Calculated properties

RuCo2GeSi2 (Amm2) (-1% uniaxial strain along [001]) was studied in HSE06, where its calculated bandgap equals 0.00 eV.
Within EV93, Zn6MgS6Se (R3m) (under biaxial strain of +1% in the (0001) plane) is found to have a calculated bandgap of 2.32 eV.
TiZr2S2Se4 (P3m1) was studied in HSE03, where its calculated bandgap equals 0.39 eV.
Ag2SrS2 (P-3m1) was studied in PBEsol, where its calculated bandgap equals 0.72 eV.
MnSn6 (Cmcm) was studied in WC, where its calculated bandgap equals 0.00 eV.
Within OFR2, HfZnBi (I4/mmm) is found to have a calculated bandgap of 0.00 eV.
Within r2SCAN, Al2Cu4Y (I4/mmm) (under biaxial strain of -3.6% in the (001) plane, other dimensions fixed) is found to have a calculated bandgap of 0.00 eV.
Within r2SCAN+rVV10, Ga2Mn7O6 (C2/m) is found to have a calculated bandgap of 0.00 eV.
Within WC, Cu2BeGeS4 (I-4) (under biaxial strain of -0.5% in the (001) plane) is found to have a calculated bandgap of 1.15 eV.
MnAgTl2Te4 (I-42m) was studied in HSE06, where its calculated bandgap equals 0.00 eV.
InZr2N MAX phase ([0001]–[1-100] shear strain: +4.5%) was studied in HSE06, where its calculated bandgap equals 0.00 eV.
Within HLE17, AuPt4Zr5 (P4/mmm) is found to have a calculated bandgap of 0.00 eV.
AuLa3N3 (P4/mmm) (+2.25% strain along the [100] axis, no transverse cell relaxation) was studied in PBEsol, where its calculated bandgap equals 0.00 eV.
GdYIn2Al4 (P4/mmm) was studied in PBEsol, where its calculated bandgap equals 0.00 eV.
BeCd3S2Te2 (Pm) (under biaxial strain of -0.75% in the (001) plane) was studied in HLE17, where its calculated bandgap equals 1.22 eV.
Within HSE06, GaHgLa (P63/mmc) is found to have a calculated bandgap of 0.00 eV.
Within PBE0-1/3, ScNaAs2O7 (C2) (under biaxial strain of +2% in the (001) plane) is found to have a calculated bandgap of 7.31 eV.
PdMoTiHf (P4mm) (under biaxial strain of +3.6% in the (001) plane) was studied in SCAN, where its calculated bandgap equals 0.00 eV.
Within SCAN0, CsMg3CdSb3 (Pmm2) is found to have a calculated bandgap of 1.97 eV.
SnCdK2I6 (R3) (under biaxial strain of +2% in the (0001) plane) was studied in GLLB-SC, where its calculated bandgap equals 2.04 eV.
Within TPSS, TiGe (P63/mmc) is found to have a calculated bandgap of 0.00 eV.
V3Te2Se4 (Cm) (-1% uniaxial strain parallel to [010]) was studied in optB88-vdW, where its calculated bandgap equals 0.00 eV.
Within HSE06+D3, Al4GaInSe6 (Cm) ([010]–[001] shear strain: +2.25%) is found to have a calculated bandgap of 2.40 eV.
Within HSE06, Pd2NiSn4 (R-3m) (+4.5% uniaxial strain along [1-100], other dimensions held) is found to have a calculated bandgap of 0.00 eV.
In the lab, Ar (Fm-3m) at ambient pressure shows a band gap of 14.2 eV (exciton series limit in absorption and reflection). Within DD-r2SCANH, face-centered cubic argon (external pressure of 4 GPa) is found to have a calculated bandgap of 14.18 eV.
HfZnCdSe4 (I-4) was studied in HSE06, where its calculated bandgap equals 2.70 eV.
Ag3P11 (Cm) (under biaxial strain of +2% in the (100) plane) was studied in LDA (VWN), where its calculated bandgap equals 0.82 eV.
ZrP2O6H2 (P-3m1) (under biaxial strain of +1.6% in the (0001) plane, other dimensions fixed) was studied in rev-vdW-DF2, where its calculated bandgap equals 4.04 eV.
Within r2SCAN, Pt3Ti2ZrSi3 (P3m1) is found to have a calculated bandgap of 1.23 eV.
Au2Rb5KBr4 (C2/m) was studied in HSE06, where its calculated bandgap equals 3.78 eV.
monoclinic benzene (C6H6) (external pressure of 1 GPa) was studied in HSE06+D3, where its calculated bandgap equals 5.21 eV.
Al3Ga5TeSe7 (P3m1) (under biaxial strain of -2.25% in the (0001) plane) was studied in LC-ωPBE, where its calculated bandgap equals 5.07 eV.